Calculated properties

Compound, Space group, System, Method, Remark, Result, measured
(101)-oriented Cu2GeSe4 surface, I-42m, film thickness 9.5 Å, PBEsol, -, γ_surf 0.36 J/m^2, -
AgCuZn2, P4/mmm, "(110) surface, 6.4 Å film", PBE+D3, doubtful, density of states within about 0.2 eV of the Fermi energy 0.384 states/eV per atom, -
ZrTiN2, R-3m, "Pb substitutional on Ti, substituted fraction x = 1/7", PBEsol, -, density of states within about 0.4 eV of the Fermi energy 0.366 states/eV per atom, -
(100)-oriented ThCo2As2 surface, P4/nmm, film thickness 6.2 Å, PBEsol, -, γ_surf 1.55 J/m^2, -
(100)-oriented ZrPtGe2 surface, Pmn21, film thickness 8.1 Å, r2SCAN, -, γ_surf 1.27 J/m^2, -
NaLiAl2O4, C2221, -, r2SCAN, -, CBM effective mass 0.47 m0, -
lautite (CuAsS), -, -, LDA, doubtful: it includes the strain energy of another functional's geometry, formation energy from the elements -0.18 eV/atom, "formation enthalpy -64.11 kJ/mol (298 K, EMF with Cu+ solid electrolyte)"
MgCd2ZnS4, Pm, "-1.2% biaxial epitaxial strain on (001), i.e. {10-10} referred to the hexagonal parent cell", PBEsol, -, lattice constant a 6.464 Å; unit-cell parameter b 3.950 Å; cell parameter along the c axis 7.045 Å, -
SnBi, Cmce, "(001) surface, 9.7 Å film", PBE, -, density of states within about 0.2 eV of the Fermi energy 0.539 states/eV per atom, -
HfCoNiSi2, C2/m, "(010) surface, 5.5 Å film", r2SCAN, -, average nearest-neighbor distance 2.305 Å; distance between the top and bottom atomic planes of the slab 4.134 Å; minimum atomic pair distance r_min 2.149 Å, -
BiSbTe3, -, "Si substituting for Sb in a sheet, under +0.8% of biaxial strain in its plane, 14.3% Si", HSE06, doubtful, computed widest band gap in the vicinity of the Fermi level 0.445 eV; cell spin magnetic moment 1 Bohr magnetons, -
CoNiO3, R3c, -, HSE06, -, magnetic moment 0.20 μB per atom, -
CoSi2, I4/mmm, "neutral Si vacancy defect, 24-atom supercell at -1.2% equibiaxial strain parallel to (001), Si-rich growth conditions", PBE, -, defect formation enthalpy ΔHf 2.36 eV, -
CSi7, Amm2, "neutral Si vacancy defect (site 5 of 5), 32 atoms/cell", PBEsol, -, density of states within about 0.4 eV of the Fermi energy 0.196 states/eV per atom, -
Al5GaNP2As3, Cm, "neutral As vacancy defect (site 1 of 3), 36-atom host supercell, chemical potentials taken from the elemental phases", PET-OMat-S (machine-learned potential), -, defect formation enthalpy ΔHf 2.49 eV, -
SiGeN2O, Cc, -, SCAN, -, CBM effective mass 0.42 m0, -
In2GaAlAs4, Cm, "(010) surface, 6.2 Å film", PBE, -, ionisation energy 4.93 eV, -
Ti, P6/mmm, "(10-10) surface, 9.0 Å film", LDA, -, work function Φ 3.83 eV, Ti (P63/mmc): work function 4.16 eV (mean of literature values)
Ta2AgCu3, P3m1, "W substituting for Ta (next to 3 Ag, 3 Cu and 6 Ta), 12.5% W", r2SCAN, -, density of states within about 0.4 eV of the Fermi energy 0.540 states/eV per atom, -
FeB-type HfSi, Pnma, -, r2SCAN+D3(BJ)-ATM, -, density of states within about 0.4 eV of the Fermi energy 0.250 states/eV per atom, -
NbMoPd2Si2, Pmn21, -, PBE, -, atomic volume 15.0 A^3/atom, -
(11-20)-oriented CdNiSe2 surface, R3m, film thickness 4.1 Å, r2SCAN, doubtful: it includes the strain energy of another functional's geometry, γ_surf 0.40 J/m^2, -
(111)-oriented antifluorite Li2S surface, -, film thickness 6.6 Å, revPBE+D3(BJ), -, ionisation energy 4.72 eV, -
(001)-oriented AuAg3 surface, C2/m, film thickness 14.7 Å, PBE, -, density of states within about 0.2 eV of the Fermi energy 0.264 states/eV per atom, -